DFT results

Q: What does r2SCAN+SOC give for fluorite-type PtSn2 (Fm-3m) (+1.5% biaxial strain in the (111) plane)?
A: The volume is 23 Å³/atom.
In experiments on unstrained PtSn2 (Fm-3m), the volume is 22.19 Å³/atom (diffraction).

Q: What does hybrid DFT (HSE06) give for Cd4 Mg1 S3 Te2 (R3m, no. 160) (+3% axial strain along [0001] at fixed cross-section)?
A: The mean distance to the nearest neighbour is 2.643 Å, the shortest distance from S to its first shell of neighbours is 2.575 Å and the longest distance from S to its first shell of neighbours is 2.630 Å.

Q: What does DFT (PBEsol) give for Ge3 Hf5 (P6_3/mcm, no. 193)?
A: The density of states within about 0.4 eV of the Fermi level is 0.491 states/eV per atom.

Q: What does DFT (r2SCAN) give for ScBN2 (P3m1)?
A: The calculated smallest direct gap is 2.569 eV.

Task: estimate the hybrid DFT (HSE06) result for CoCl3 (cobalt trichloride) (R-3, no. 148).
Answer: calculated band gap 3.2 eV

Task: estimate the DFT (PBEsol) result for Ru1 Sn2 (I4/mcm, no. 140).
Answer: bulk modulus 137 GPa

Q: What does rigid-ion Morse (force field) give for 2H-ScCuO2 (P63/mmc) (+0.75% uniaxial strain along [0001])?
A: The energy relative to the unstrained cell is 1.046 meV/atom and the uniaxial stress, positive in tension is 3.483 GPa.

Q: What does MACE-MPA-0+D3(BJ) (machine-learned potential) give for Al1 Ga1 K4 Li2 P4 (I222, no. 23) ((001)-plane biaxial strain: +0.75%)?
A: The energy relative to the unstrained cell is 0.584 meV/atom and the mean in-plane stress, positive in tension is 0.556 GPa.

Q: What does TM give for Bi2 Ga2 S5 (P-3m1, no. 164) (keeping the Ga2Bi2Se5 lattice) (remark: doubtful)?
A: The density of states within about 0.2 eV of the Fermi level is 0.178 states/eV per atom.

Q: What does PET-MAD-S 1.6 (machine-learned potential) give for BaZnIn6 (P4/mmm)?
A: The lowest optical phonon at the zone centre (negative if imaginary) is 25.77 cm⁻¹.

Task: estimate the PBEsol+DMFT result for Fe1 Li1 Mg1 O3 (Imm2, no. 44) (-0.75% [001] uniaxial strain).
Answer: largest lasting moment of a d shell in the paramagnet 4.702 μB and largest instantaneous moment of a d shell 4.728 μB

Q: What does HSE06+D3 give for CTe2 (carbon ditelluride) (P4_2/mnm, no. 136)?
A: The volume is 40 Å³/atom.

Task: estimate the HSE12s result for C3H9ClSi (P2_1/m, no. 11) (ε_biax = +3% in the (100) plane, all other strains zero).
Answer: calculated band gap 7.2 eV

Task: estimate the DFT (PBEsol) result for Ba2Au2Sn (C2/c).
Answer: lowest optical phonon at the zone centre (negative if imaginary) 39.34 cm⁻¹

Q: What does TASK give for a 2D sheet of In1 Sc1 Sn1 Te4 (remark: doubtful)?
A: The electron affinity is 4.4 eV.

Q: What does DFT (PBEsol) give for Ga2 In1 N5 Sc2 (P1, no. 1)?
A: The volume is 11 Å³/atom.

Q: What does EAM (force field) give for Mo6 Ni1 Ta2 (C2/m, no. 12)?
A: The bulk modulus is 217 GPa.

Task: estimate the DFT (PBEsol) result for Ir2 Mg2 Ti1 Zn2 Zr1 (P-4m2, no. 115).
Answer: elastic constant C33 180.7 GPa, elastic constant C44 77.34 GPa, Poisson's ratio (Hill average) 0.342, longitudinal speed of sound in a polycrystal 4.755 km/s, transverse speed of sound in a polycrystal 2.331 km/s and elastic Debye temperature 311.1 K

Task: estimate the SOGGA11-X result for Al4SnSiTe2 (I-4) (+2% biaxial strain in the (001) plane).
Answer: calculated band gap 3.1 eV

Task: estimate the r2SCAN+rVV10+SOC result for C4H20Cl6Ir2O6 (P-1, no. 2) (remark: doubtful).
Answer: electron effective mass 4.02 m_e

Task: estimate the DFT (r2SCAN) result for Ga5 N3 P2 (R3m, no. 160) (ε_biax = +3% in the (0001) plane, all other strains zero).
Answer: mean distance to the nearest neighbour 2.068 Å, shortest distance from Ga to its first shell of neighbours 1.955 Å and longest distance from Ga to its first shell of neighbours 2.345 Å

Task: estimate the WC result for Bi1 Na1 O6 Sr1 Ti1 (F-43m, no. 216).
Answer: calculated band gap 0.5 eV

Task: estimate the DFT (r2SCAN) result for Au1 Cu1 Zn2 (Pmmn, no. 59) ((001)-plane biaxial strain: -0.8%).
Answer: lattice constant a 4.371 Å, lattice constant b 5.531 Å, lattice constant c 4.647 Å, density 11.57 g/cm³, mean distance to the nearest neighbour 2.657 Å and shortest distance from Zn to its first shell of neighbours 2.650 Å

Q: What does PET-OMat-S (machine-learned potential) give for Ag1 Al1 Li1 S4 Sc1 (I-4, no. 82)?
A: The volume is 22 Å³/atom.